At the r2SCAN level, Zr4InC2 (Cmcm) shows a volume of 17 Å³ per atom.
At the r²SCAN+rVV10 level, AgCuGeHgS4 (I-4, no. 82) shows a volume of 21 Å³ per atom.
At the r2SCAN level, In48Li16NNa8 (C2/m, no. 12) (nonmagnetic calculation) shows a volume of 24 Å³ per atom.
According to r²SCAN+rVV10, Ba2TiO4 (I4/mmm) has a volume of 15 Å³ per atom. As measured, Ba2TiO4 (P21/c) has a volume of 17.65 Å³/atom (diffraction).